First-principles data

With rSCAN, we obtain for CsAcF4 (No. 123) (+1% uniaxial strain along [001]) a mean atomic volume of 21 Å³/atom.

Calculations on Cs2TeCl4I2 (No. 139) (at 3 GPa) with r²SCAN+rVV10 yield a mean atomic volume of 31 Å³/atom.

Calculations on TiN (-2.4% biaxial strain in the (111) plane) with GFN1-xTB (tight binding) yield a mean atomic volume of 9 Å³/atom. Experiment gives unstrained TiN (Fm-3m) a volume of 9.49 Å³/atom (diffraction).

With PBEsol, we obtain for ZnPd5As (No. 123) a mean atomic volume of 15 Å³/atom.

With PBEsol, we obtain for NaSbTe2 (P4mm) a mean atomic volume of 31 Å³/atom.

Calculations on CdZn3Se3Te (Cm) with OFR2 yield a mean atomic volume of 25 Å³/atom.

With r2SCAN, we obtain for V2GaC MAX phase (+2.4% uniaxial strain along [11-20]) a mean atomic volume of 12 Å³/atom.

With HSE06, we obtain for MoN (No. 194) (+0.5% uniaxial strain along [0001]) a mean atomic volume of 10 Å³/atom. In experiments on unstrained MoN (P63mc), the volume is 10.01 Å³/atom (diffraction).

Calculations on HfSnS2 (R-3m) with r2SCAN yield a mean atomic volume of 24 Å³/atom.

Calculations on Ru4CuAl5 (No. 123) with PET-OMat-S (machine-learned potential) yield a mean atomic volume of 14 Å³/atom.

Calculations on HfIn2Tl (No. 119) with HISS yield a mean atomic volume of 22 Å³/atom.

With MACE-MPA-0 (machine-learned potential), we obtain for CaVZnF6 (P312) (+1.2% biaxial strain in the (0001) plane) a mean atomic volume of 14 Å³/atom.

Calculations on Y2CuGa (Fm-3m) with PBEsol yield a mean atomic volume of 21 Å³/atom.

Calculations on HfZr2MoN4 (No. 156) with HSE06 yield a mean atomic volume of 11 Å³/atom.

With r²SCAN-L, we obtain for Co4PtAl5 (P4/mmm) a mean atomic volume of 12 Å³/atom.

With PET-OMAD-S+D3(BJ) (machine-learned potential), we obtain for Sb2Se2Te (No. 166) a mean atomic volume of 26 Å³/atom. Experimentally, Sb2Se2Te (R3m) has a volume of 28.79 Å³/atom (diffraction).

Calculations on ordered In0.5Al0.5N (No. 156) (at 2 GPa) with OFR2 yield a mean atomic volume of 13 Å³/atom.

Calculations on SiO2 (No. 9) (+1.6% biaxial strain in the (010) plane) with non-SCC DFTB (tight binding) yield a mean atomic volume of 15 Å³/atom. In the lab, unstrained SiO2 (Cc) shows a volume of 14.74 Å³/atom (diffraction).

Calculations on InSiTe3 (No. 162) (+1.6% biaxial strain in the (0001) plane) with rVV10 yield a mean atomic volume of 33 Å³/atom.

Calculations on HgSc2SeTe3 (No. 1) with r²SCAN+D3(BJ)-ATM+SOC yield a mean atomic volume of 34 Å³/atom.

Calculations on MgHfO3 (No. 148) with MACE-MPA-0 (machine-learned potential) yield a mean atomic volume of 12 Å³/atom.

Calculations on Ag2CdGeS4 (No. 82) with r2SCAN yield a mean atomic volume of 23 Å³/atom.

With r2SCAN, we obtain for ordered Si0.5Sn0.5 (No. 186) a mean atomic volume of 27 Å³/atom.

With PBEsol, we obtain for Cu2ZnPbS4 (No. 121) a mean atomic volume of 20 Å³/atom.

Calculations on Rb5InC2O6F2 (No. 6) with HISS+SOC yield a mean atomic volume of 19 Å³/atom.

With SevenNet-0 (machine-learned potential), we obtain for Os3As2 (No. 164) a mean atomic volume of 16 Å³/atom.

With PBEsol, we obtain for LuNi4Au (No. 216) a mean atomic volume of 13 Å³/atom.

Calculations on ordered Ta0.4Nb0.6 (No. 69) with r2SCAN yield a mean atomic volume of 18 Å³/atom.

Calculations on ordered Na0.5Li1.5BeS2 (No. 8) (at 8 GPa) with PBEsol yield a mean atomic volume of 13 Å³/atom.

Calculations on CuO (P42/mmc) (+3% biaxial strain in the (100) plane) with PBEsol yield a mean atomic volume of 11 Å³/atom. As measured, unstrained CuO (C2/c) has a volume of 10.13 Å³/atom (diffraction).

Calculations on KNaLi2S2 (P4mm) with WC yield a mean atomic volume of 20 Å³/atom.

Calculations on K2ZnCl4 (I4/mmm) with r2SCAN yield a mean atomic volume of 27 Å³/atom. Experiment gives K2ZnCl4 (Pna21) a volume of 28.69 Å³/atom (diffraction).